Calculated properties

Within r2SCAN meta-GGA, CrB-type vanadium monoboride (Cmcm, orthorhombic) (-2.4% uniaxial strain along [010], other dimensions held) is found to have a lowest optical phonon at the zone centre (negative if imaginary) of 285.0 cm⁻¹. PdIrGe (P6_3mc, hexagonal) was studied in vdW-DF3-opt1, where its density of states within about 0.2 eV of the Fermi level equals 0.414 states/eV per atom. Within HSEsol, Ta2AuMg (P4/mmm, tetragonal) is found to have an elastic constant C13 of 111.3 GPa, an elastic constant C33 of 179.6 GPa, an elastic constant C44 of 117.8 GPa, a Poisson's ratio (Hill average) of 0.320, a longitudinal speed of sound in a polycrystal of 4.045 km/s and a transverse speed of sound in a polycrystal of 2.080 km/s. Within r2SCAN meta-GGA, B19 TiAu (Pmma) (-3% biaxial strain in the (100) plane) is found to have a lowest optical phonon at the zone centre (negative if imaginary) of 61.64 cm⁻¹. Within PET-OMat-S (machine-learned potential), CsK3AuCl3 (Pm-3m, cubic) (-1.5% biaxial strain in the (111) plane) is found to have an energy relative to the unstrained cell of 1.062 meV/atom and a mean in-plane stress, positive in tension of -0.298 GPa. pyrochlore Lu2V2O7 (Fd-3m, cubic) (+2.4% uniaxial strain along [110]) was studied in DFT (PBEsol), where its density of states within about 0.4 eV of the Fermi level equals 0.476 states/eV per atom, its spin polarisation near the Fermi level equals 97.82 %, its largest spin moment on one atom equals 0.897 μB, its energy relative to the unstrained cell equals 4.201 meV/atom and its uniaxial stress, positive in tension equals 5.112 GPa. Measurements on unstrained Lu2V2O7 (Fd-3m) find an ordered moment of 0.97 μB (powder, for V, 5 K, SQUID saturation moment per V). K2LiTlI4 (P2/m, monoclinic) was studied in DFT (PBEsol), where its volume equals 38.4 Å³/atom. Sc5Co4Cu (P4/mmm, tetragonal) was studied in DFT-LDA (remark: doubtful: it includes the strain energy of another functional's geometry), where its formation energy equals -0.38 eV/atom. ordered In0.6Al0.4P (I-4m2, tetragonal) (-2% biaxial strain in the (001) plane) was studied in r2SCAN meta-GGA (remark: without LO-TO splitting), where its highest zone-center phonon equals 446 cm-1. Ge3S2Se (Cmcm, orthorhombic) was studied in PET-OMAD-S (machine-learned potential), where its volume equals 20.1 Å³/atom. Cs5HBr3F (Cm, monoclinic) was studied in r2SCAN meta-GGA, where its density equals 3.747 g/cm³, its mean distance to the nearest neighbour equals 3.256 Å, its lattice constant a equals 16.30 Å, its lattice constant b equals 4.775 Å, its lattice constant c equals 12.01 Å and its β of the conventional cell equals 118.7 °. Within PET-OMAD-S (machine-learned potential), La2B3C (Imm2) is found to have a volume of 12.7 Å³/atom.